{"compound": "Hf2ZrTiO8", "space_group": "P-42m", "method": "PBEsol", "computed band gap [eV]": 3.39}
{"compound": "In5GaAlN7", "space_group": "R3m, no. 160", "system": "+2.4% biaxial strain in the (0001) plane", "method": "PBE", "strain normal to the (0001) plane [%]": -1.292}
{"compound": "Cu2ZnSnS4", "space_group": "I-4, no. 82", "system": "-1% biaxial strain in the (001) plane", "experimental value": "unstrained Cu2ZnSnS4 (I-4): volume 20.02 Å³/atom (293 K, diffraction)", "method": "PBE+D3(BJ)", "volume [Å³/atom]": 19.7}
{"compound": "ZrLi", "space_group": "Pm-3m, no. 221", "system": "on the lattice of ZrRu", "method": "MACE-MPA-0 (machine-learned potential)", "longitudinal speed of sound in a polycrystal [km/s]": 4.735, "transverse speed of sound in a polycrystal [km/s]": 2.536, "elastic Debye temperature [K]": 324.1}
{"compound": "In3GaAl2P6", "space_group": "P3m1, no. 156", "method": "r2SCAN", "electron effective mass [m_e]": 0.17}
{"compound": "GaSe", "system": "sheet", "method": "PBEsol+SOC", "mean in-plane Young's modulus of the sheet [N/m]": 71.73}
{"compound": "4H-Ge", "experimental value": "Ge (Fd-3m): volume 22.63 Å³/atom (diffraction)", "method": "PET-OMat-S (machine-learned potential)", "volume [Å³/atom]": 24.0}
{"compound": "LiBiI4", "space_group": "C2/m, no. 12", "method": "HSE06@PBE", "computed band gap [eV]": 2.70}
{"compound": "ordered InSe0.25S0.75", "space_group": "Pm, no. 6", "method": "PET-OMat-S (machine-learned potential)", "remark": "doubtful: it relaxed to a cell whose proportions differ from the given one's by over 8%", "lowest optical phonon at the zone centre (negative if imaginary) [cm⁻¹]": 39.80}
{"compound": "Hf3InN4", "space_group": "Pm-3m", "method": "r2SCAN", "formation energy [eV/atom]": -1.26}
{"compound": "FePt2Cu", "space_group": "Pmmm, no. 47", "system": "+2% uniaxial strain along [010]", "method": "EAM (force field)", "energy relative to the unstrained cell [meV/atom]": 1.613, "uniaxial stress, positive in tension [GPa]": 2.099}
{"compound": "ordered NaBr0.75Cl0.25", "space_group": "Pm-3m, no. 221", "system": "at 0.5 GPa", "method": "PBEsol", "remark": "without LO-TO splitting", "highest zone-center phonon [cm-1]": 174}
{"compound": "LiOsO3", "space_group": "R-3c, no. 167", "system": "-3% biaxial strain in the (0001) plane", "method": "LDA", "density of states within about 0.2 eV of the Fermi level [states/eV per atom]": 0.562}
{"compound": "CoMoS2Se2", "system": "sheet, -3% uniaxial strain in its plane, at right angles to a shortest lattice vector", "method": "PBE", "work function [eV]": 4.89}
{"compound": "ordered W0.5Mo0.5Te2", "space_group": "P-6m2, no. 187", "method": "LDA (VWN)", "electron effective mass [m_e]": 0.46}
{"compound": "InGaAlP3", "space_group": "P3m1, no. 156", "system": "-3% biaxial strain in the (0001) plane, other dimensions held", "method": "GW (G0W0@PBEsol)", "computed smallest direct gap [eV]": 1.964}
{"compound": "BaPbHf2O6", "space_group": "Amm2, no. 38", "method": "PBE", "remark": "without LO-TO splitting", "highest zone-center phonon [cm-1]": 717}
{"compound": "nickeline (NiAs)", "space_group": "P63/mmc", "method": "PBEsol", "remark": "without LO-TO splitting", "highest zone-center phonon [cm-1]": 295}
{"compound": "Mg4ZrSnO8", "space_group": "P2/m, no. 10", "system": "+4.5% biaxial strain in the (001) plane, other dimensions held", "method": "r2SCAN", "hole mass (harmonic mean over directions) [m_e]": 2.153, "energy relative to the unstrained cell [meV/atom]": 42.04, "mean in-plane stress, positive in tension [GPa]": 11.83}
{"compound": "NiO", "space_group": "R-3m", "system": "+2% uniaxial strain along [11-20], other dimensions held", "method": "PBEsol", "mean distance to the nearest neighbour [Å]": 2.060, "shortest distance from Ni to its first shell of neighbours [Å]": 2.060, "longest distance from Ni to its first shell of neighbours [Å]": 2.081}
{"compound": "SnGeSi2O8", "space_group": "P3, no. 143", "system": "at 4 GPa", "method": "HSE06@PBE", "computed band gap [eV]": 4.95}
{"compound": "CdHgSTe", "space_group": "P3m1, no. 156", "system": "-0.5% biaxial strain in the (0001) plane", "method": "vdW-DF-C09", "remark": "without LO-TO splitting", "highest zone-center phonon [cm-1]": 267}
{"compound": "In2AlNP2", "space_group": "P3m1, no. 156", "system": "at 4.5 GPa", "method": "PBEsol", "volume [Å³/atom]": 19.1}
{"compound": "Cs2Se", "space_group": "P63/mmc, no. 194", "method": "PBE", "volume [Å³/atom]": 43.5}
{"compound": "Tl2Ga2SSe3", "system": "sheet", "method": "r2SCAN", "remark": "doubtful", "electron affinity [eV]": 5.34}
{"compound": "Co7NiSi8", "space_group": "R3, no. 146", "method": "PBEsol", "density of states within about 0.4 eV of the Fermi level [states/eV per atom]": 0.302}
{"compound": "NbNi9Ga2", "space_group": "P4/mmm, no. 123", "system": "-2% biaxial strain in the (001) plane", "method": "PBEsol", "strain normal to the (001) plane [%]": 2.477}
{"compound": "CdNiO2", "space_group": "Fd-3m, no. 227", "method": "r2SCAN", "magnetic moment [μB/atom]": 0.50}
{"compound": "PtGa4", "space_group": "Fmmm, no. 69", "method": "r2SCAN", "density [g/cm³]": 8.616, "mean distance to the nearest neighbour [Å]": 2.545, "lattice constant a [Å]": 5.624, "lattice constant b [Å]": 5.636, "lattice constant c [Å]": 11.53, "mean distance from the Ga site to its 4 nearest neighbours [Å]": 2.619}
{"compound": "Sc4YN5", "space_group": "I4/mmm", "system": "+1% uniaxial strain along [001]", "method": "LDA", "density of states within about 0.2 eV of the Fermi level [states/eV per atom]": 0.030}
{"compound": "InGaSe3", "space_group": "Cm", "method": "LDA", "volume [Å³/atom]": 23.6}
{"compound": "PdCo2IrGe2", "space_group": "P-6m2", "method": "SCAN", "computed band gap [eV]": 0.00}